DFT results

Compound & Space group & System & Functional & Remark & Result & measured \\
\hline
ScCu$_{2}$AlO$_{4}$ (scandium copper aluminum oxide) & C2/m & - & SevenNet-l3i5+D3(BJ) (machine-learned potential) & - & shear modulus (Hill average) 53.69 GPa; Young's modulus (Hill average) 144.4 GPa; Poisson's ratio (Hill average) 0.345; longitudinal speed of sound in a polycrystal 6.872 km/s; transverse speed of sound in a polycrystal 3.340 km/s; elastic Debye temperature 497.2 K & - \\
TiSiO$_{4}$ (titanium orthosilicate) & P2 & +1.5% strain applied along the [001] axis & rigid-ion Morse (force field) & - & volume 16 Å³/atom & - \\
Ga$_{3}$AlN$_{3}$Sb & Pmm2 & - & PET-MAD-S 1.6 (machine-learned potential) & doubtful: it relaxed to a cell whose proportions differ from the given one's by over 8% & formation energy -0.5 eV/atom & - \\
ordered Ba$_{0.25}$Sr$_{0.25}$Ca$_{0.5}$TiO$_{3}$ & I4/mmm & (001)-plane biaxial strain: +2% & DFT (PBE) & - & mean in-plane stress, positive in tension 6.319 GPa & - \\
Sb$_{2}$Sr$_{2}$ZnFe$_{2}$O$_{8}$ & I4/mmm & - & r2SCAN+rVV10 & doubtful: it includes the strain energy of another functional's geometry & formation energy -1.7 eV/atom & - \\
4H-zinc sulfide & - & +1.6% (0001) biaxial strain, out-of-plane dimension fixed & HSE06@PBE & - & calculated smallest direct gap 3.265 eV & unstrained ZnS (4H, P63mc): band gap 3.85 eV \\
Ti-Mo-Fe compound Ti$_{2}$MoFe & P2/m & - & MACE-MPA-0 (machine-learned potential) & without LO-TO splitting & highest zone-center phonon 287 cm-1 & - \\
Ga$_{2}$AlAs$_{2}$Sb & I$\bar{4}$m2 & +1% (001) biaxial strain, out-of-plane dimension fixed & DFT (PBE) & - & energy relative to the unstrained cell 1.971 meV/atom; mean in-plane stress, positive in tension 1.272 GPa & - \\
ZrVTi2Si4 & Cmmm & - & PET-OMat-S (machine-learned potential) & - & volume 15 Å³/atom & - \\
ordered Ba$_{0.5}$Sr$_{0.5}$Hf$_{0.5}$Ti$_{0.5}$O$_{3}$ & Pmm2 & - & DFT (PBE) & - & lattice constant a 5.733 Å; lattice constant b 5.737 Å; lattice constant c 4.160 Å; density 6.641 g/cm³; mean distance to the nearest neighbour 2.129 Å & - \\
GaGe & P63mc & - & DFT (PBEsol) & doubtful & mean Fermi velocity 8.884 10⁵ m/s & - \\
2H-silver & - & -3.6% (0001) biaxial strain, out-of-plane dimension fixed & DFT (PBE) & - & density of states within about 0.2 eV of the Fermi level 0.285 states/eV per atom; mean Fermi velocity 13.36 10⁵ m/s; mean in-plane stress, positive in tension -10.06 GPa & - \\
BaPbTiSnO$_{6}$ & P4$_{2}$/mmc & -0.8% strain applied along the [001] axis & DFT (PBE) & doubtful & hole mass (harmonic mean over directions) 1.607 m_e & - \\
Mn2PtPdNi4 & Pmmm & - & DFT (PBE) & - & calculated band gap 0.0 eV & - \\
KSc$_{2}$CuO$_{4}$ (potassium scandium copper oxide) & C2/m & under 8 GPa & DFT (PBEsol) & - & lattice constant a 12.38 Å; lattice constant b 3.151 Å; density 4.367 g/cm³; mean distance to the nearest neighbour 1.983 Å; shortest distance from Sc to its first shell of neighbours 1.962 Å; change in volume -8.558 % & - \\
ZrW2 & Fd-3m & -2.4% biaxial strain in the (001) plane & PW91 & without LO-TO splitting & highest zone-center phonon 266 cm-1 & - \\
ordered Hf$_{0.5}$Zr$_{0.5}$S$_{2}$ & Pmmn & - & SevenNet-0+D3(BJ) (machine-learned potential) & - & formation energy -1.5 eV/atom & - \\
Fe-Co-Ni compound FeCoNi & P3m1 & (0001)-plane biaxial strain: +1% & MEAM (force field) & - & energy relative to the unstrained cell 2.382 meV/atom; mean in-plane stress, positive in tension 3.301 GPa & - \\
AgAlTe2 & I-42d & +2.25% biaxial strain in the (001) plane & PW91 & - & calculated smallest direct gap 0.941 eV & unstrained AgAlTe2 (chalcopyrite, I-42d): band gap 2.27 eV (300 K) \\
Pb2TiRuO6 & Fm-3m & - & DFT (PBE) & - & magnetic moment 0.2 μB/atom & - \\
monoclinic Ba$_{2}$BiTaO$_{6}$ & - & - & MACE-MPA-0 (machine-learned potential) & - & bulk modulus 129 GPa & - \\
ordered BaZr$_{0.5}$Ti$_{0.5}$O$_{3}$ & Amm2 & with the lattice vectors of Pb$_{2}$ZrTiO$_{6}$ & DFT (PBE) & without LO-TO splitting & highest zone-center phonon 725 cm-1 & - \\
ordered GaP$_{0.5}$As$_{0.5}$ & Cm & (010)-plane biaxial strain: +2.4% & PBE0@PBE & - & calculated band gap 1.4 eV & unstrained GaP0.5As0.5 (alloy, F-43m): band gap 2.0 eV (300 K) \\
HfCr$_{3}$N$_{4}$ (hafnium chromium nitride) & Pm$\bar{3}$m & - & MACE-MPA-0 (machine-learned potential) & not the ground state & bulk modulus 223 GPa & - \\
AuCu3Sn4 & Pmma & - & r2SCAN meta-GGA & - & lattice constant a 5.234 Å; lattice constant b 4.175 Å; lattice constant c 14.53 Å; density 9.020 g/cm³; mean distance to the nearest neighbour 2.655 Å & - \\
ordered Zr$_{0.5}$Ti$_{0.5}$Ge & Pmmn & - & optB88-vdW & - & formation energy -0.5 eV/atom & - \\
ordered MoS$_{0.75}$SeTe$_{0.25}$ & P3m1 & - & r2SCAN meta-GGA & - & calculated band gap 0.4 eV & - \\
CdHg$_{2}$Zn$_{3}$Se$_{6}$ (cadmium mercury zinc selenide) & Cm & - & PBE+D3(BJ) & doubtful: it includes the strain energy of another functional's geometry & formation energy -0.5 eV/atom & - \\
ordered Hg$_{0.5}$Cd$_{0.5}$Te & R3m & - & PET-OMat-S+D3(BJ) (machine-learned potential) & - & shear modulus (Hill average) 11.81 GPa; Young's modulus (Hill average) 32.22 GPa; elastic constant C11 59.69 GPa; elastic constant C12 31.53 GPa; elastic constant C13 27.16 GPa; elastic constant C33 63.57 GPa & - \\
Ga2Al3P2As3 & Imm2 & - & DFT (PBEsol) & - & formation energy -0.4 eV/atom & - \\
ZrSnSSe$_{3}$ & - & two-dimensional (2D) nanosheet, uniaxially strained by +2.4% along a shortest lattice vector & vdW-DF-C09 & doubtful & work function 6.0 eV & - \\
ordered GaTe$_{0.25}$Se$_{0.5}$S$_{0.25}$ & P3m1 & P3m1 atomic arrangement with 0% mixed pairs & HSE06@PBE & - & calculated band gap 1.0 eV & - \\